NbTi5C6 (#164), +3% uniaxial strain along [0001] by GFN1-xTB (tight binding) => frequency of the lowest Γ-point optical mode (negative values denote imaginary frequencies) 90.99 cm-1
SrPtGe3 (I4mm) by HSE06 hybrid DFT => D(E) averaged from about 0.2 eV below to about 0.2 eV above EF 0.292 states/eV per atom
Ti2TaVGe2 (#115) by RPA@r²SCAN => enthalpy of formation -0.5 eV per atom
CsAgH2I4 (#97) by DFT (PBEsol) => electron effective mass 0.20 mₑ
Ru5Ni (#123), on the lattice of Fe5Ni by r²SCAN+rVV10 => D(E) averaged from about 0.2 eV below to about 0.2 eV above EF 0.953 states/eV per atom
ordered Hf0.5Zr0.5O2 (#119), at 7.5 GPa by r2SCAN meta-GGA => volume per atom 14 Å^3/atom
K4NiP2S8 (#2) by r2SCAN meta-GGA => volume per atom 26 Å^3/atom
RuNiMgGa (#216) by DFT (PBEsol) => enthalpy of formation -0.2 eV per atom
pseudocubic Si3P4 (#215) by PET-OMAD-S (machine-learned potential) => enthalpy of formation -0.1 eV per atom
PF5 (#194), at 1 GPa by HSE06+D3 => frequency of the lowest Γ-point optical mode (negative values denote imaginary frequencies) 42.91 cm-1
MgIn2SnS4 (#121) by r²SCAN+rVV10 (remark: doubtful: the gap is so narrow that the bands may be inverted) => orientationally averaged effective hole mass (harmonic average) 0.478 mₑ
HfZrS3Se (#6), +1% uniaxial strain along [001] by DSH => computed band gap 1.8 eV
CaYIr3Rh (#160) by r2SCAN meta-GGA => calculated density 12.62 g/cm3, mean nearest-neighbour distance 2.805 Å, a-axis lattice constant 5.299 Å, c 13.13 Å, average distance from Ir to its 6 nearest neighbors 2.656 Å, average distance from Rh to its 6 nearest neighbors 2.669 Å
ZrRuPdSi2 (#119) by r2SCAN meta-GGA => phonon contribution to the basal-plane electrical resistivity at room temperature 30.00 μΩ-cm, ρph(300 K) along c 16.17 μΩ-cm, electron-phonon coupling strength λ 0.458, electron mean free path at room temperature 6.210 nm
BiTe (#225) by BEEF-vdW => volume per atom 35 Å^3/atom [measured: volume = 33.85 Å³/atom (diffraction)]
In2Al2NSb3 (Pmm2) by r2SCAN meta-GGA => a-axis lattice constant 4.052 Å, b lattice parameter 8.666 Å, c 5.884 Å, calculated density 5.327 g/cm3, mean nearest-neighbour distance 2.407 Å, average distance from Al to its 2 nearest neighbors 2.395 Å
In5GaP5As (#156), +2% biaxial strain in the (11-20) plane, other dimensions held by PET-OMat-S (machine-learned potential) => frequency of the lowest Γ-point optical mode (negative values denote imaginary frequencies) 33.52 cm-1
LuAgOSe (P4/nmm) by DFT (PBEsol) => bulk modulus K 90 GPa
SbOF (#33) by r²SCAN+D3(BJ) => computed minimum direct band gap 4.266 eV
B3 BeSe by PET-MAD-S 1.6+D3(BJ) (machine-learned potential) => enthalpy of formation -0.9 eV per atom
NiVF6 (#148) by DFT (PBEsol) (remark: not the ground state) => polycrystalline shear wave velocity 2.938 km s⁻¹, Debye temperature ΘD from the average sound velocity 416.0 K
Ti2TaAlC2 (P3m1) by r²SCAN+rVV10 (remark: doubtful: it includes the strain energy of another functional's geometry) => enthalpy of formation -0.9 eV per atom
Y3Ru2In (#123), -2% biaxial strain in the (110) plane by BEEF-vdW => volume per atom 22 Å^3/atom
Ir3Ga2B (#25) by r2SCAN meta-GGA => enthalpy of formation -0.4 eV per atom